Formula	Space group	System	Method	Average volume per atom [Å^3/atom]	observed
Co4CuAgAl2	Cmmm	-	EAM (force field)	13.5	-
antifluorite Li2O	-	-	OFR2	7.9	volume = 8.18 Å³/atom (diffraction)
Zn2AuAgZr2	P-6m2	under 5 GPa pressure	HISS	17.1	-
Zn2LaMg2	I4/mmm	-	HSE	23.4	-
ordered Mg0.25Cd0.75S0.5Te0.5	Amm2	-	r2SCAN+D4	29.1	-
Zn2PtSr	R3m	-	r²SCAN	22.5	-
In2Zn2Sc3Lu	I4mm	-	r²SCAN	20.9	-
AgTlTe	P-6m2	-	MACE-MPA-0 (machine-learned potential)	31.9	AgTlTe (Pnma): volume = 27.44 Å³/atom (diffraction)
AgSnGe	F-43m	-	r²SCAN	22.9	-
PdInSn	Ima2	-	r²SCAN	20.5	-
ordered RuSi0.5Ge1.5	P3m1	-	optPBE-vdW	17.6	-
Ni5V	P4/mmm	-	GGA-PBEsol	10.7	-